Compound; Symmetry; Case; Functional; Remark; Result; experiment
ordered Hf0.25Zr0.25Ti0.5O2; Cmm2; uniaxial strain ε = -0.5% along [100]; MS2; -; harmonic average of the effective mass of holes over crystal directions 2.203 m0; -
CaMg2Bi2; P-3m1; +1% biaxial strain in the (0001) plane; PBE+D3(BJ); -; "harmonic average of the effective mass of holes over crystal directions 0.096 m0; E_strain 1.591 meV per atom; average in-plane stress (σ_xx + σ_yy)/2 (tensile > 0) 0.847 GPa"; unstrained CaMg2Bi2 (P-3m1): hole mass = 0.46 m_e (single crystal, density-of-states mass from room-temperature Seebeck and Hall data)
KPS3; C2/m; -; rev-vdW-DF2; -; harmonic average of the effective mass of holes over crystal directions 1.865 m0; -
ordered Ga0.5Al1.5BAs3; Cm; -1% (001) biaxial strain; rSCAN; -; harmonic average of the effective mass of holes over crystal directions 0.245 m0; -
Ba2SnTiO6; Amm2; -; DFT (PBE); doubtful; harmonic average of the effective mass of holes over crystal directions 1.148 m0; -
Mg2CdZn3O6; Cm; -0.5% (001) biaxial strain; DFT (PBE); doubtful: the differences between the cells may be largely numerical noise or rounding; harmonic average of the effective mass of holes over crystal directions 0.684 m0; -
zinc-blende CdTe; F-43m; -; DFT (r2SCAN); -; "harmonic average of the effective mass of holes over crystal directions 0.206 m0; melting temperature 1299 K"; hole mass = 0.72 m_e, melting point = 1098 °C (cubic)
GeHfO4; P21; -; DFT (r2SCAN); doubtful; harmonic average of the effective mass of holes over crystal directions 2.788 m0; -
ZrSnSe4; I-4; -; DFT (PBEsol); doubtful; harmonic average of the effective mass of holes over crystal directions 0.640 m0; -
carobbiite (potassium fluoride); -; P = 4 GPa; MS2; doubtful; harmonic average of the effective mass of holes over crystal directions 2.620 m0; -
CuBiBr2I2; P2/m; -; LDA (VWN); doubtful: the gap is so narrow that the bands may be inverted; harmonic average of the effective mass of holes over crystal directions 0.981 m0; -
AgAlPCl; R3m; -; r2SCAN+D3(BJ); doubtful; harmonic average of the effective mass of holes over crystal directions 0.476 m0; -
barium titanium oxide; I4/m; +1% (001) biaxial strain; AM05; -; harmonic average of the effective mass of holes over crystal directions 2.275 m0; -
cinnabar mercuric telluride; -; -; DFT (r2SCAN); -; "harmonic average of the effective mass of holes over crystal directions 0.660 m0; Voigt–Reuss–Hill shear modulus 9.83 GPa; Young's modulus (Voigt–Reuss–Hill average) 23.87 GPa; elastic modulus C11 25.36 GPa; elastic modulus C12 3.10 GPa"; HgTe (F-43m): hole mass = 0.5 m_e (density-of-states), shear modulus = 14.6 GPa (290 K, Hill average from single-crystal stiffnesses), Young's modulus = 39.4 GPa (290 K, Hill average from single-crystal stiffnesses)
Cs2NaSbCl6 double perovskite; Fm-3m; -; DFT (r2SCAN); -; harmonic average of the effective mass of holes over crystal directions 2.211 m0; -
SnSi7C8; P3m1; -; DFT (r2SCAN); -; harmonic average of the effective mass of holes over crystal directions 0.609 m0; -
ZnGaAlO4; Imma; +2.4% biaxial strain in the (001) plane, other dimensions held; PBE+D3(BJ); doubtful; harmonic average of the effective mass of holes over crystal directions 1.632 m0; -
SnSiC2; P-4m2; on the lattice of GeSiC2; DFT (PBE); -; harmonic average of the effective mass of holes over crystal directions 0.421 m0; -
LiLaHfTiO6; F-43m; -; DFT (LDA); doubtful; harmonic average of the effective mass of holes over crystal directions 1.413 m0; -
6H-silicon carbide; -; +3% (0001) biaxial strain; DFT (PBEsol); -; "harmonic average of the effective mass of holes over crystal directions 0.507 m0; E_strain 32.24 meV per atom; average in-plane stress (σ_xx + σ_yy)/2 (tensile > 0) 15.75 GPa"; unstrained SiC (6H, P63mc): hole mass = 1 m_e
LaYAl2O6; I-42m; biaxially strained by +2.4% in the (001) plane, cell otherwise fixed; DFT (PBEsol); doubtful; harmonic average of the effective mass of holes over crystal directions 2.422 m0; -
ordered In0.5Al0.5N; Cm; uniaxial strain ε = -3% along [100]; DFT (LDA); -; "harmonic average of the effective mass of holes over crystal directions 0.428 m0; E_strain 8.144 meV per atom; σ_uniaxial (tensile > 0) -6.654 GPa"; -
ordered Si0.5Ge2.5N4; Pm; +1.5% [010]/[001] shear strain; DFT (PBE); doubtful; harmonic average of the effective mass of holes over crystal directions 8.515 m0; -
monoclinic hafnium dioxide; P21/c; -; DFT (PBEsol); -; harmonic average of the effective mass of holes over crystal directions 2.332 m0; -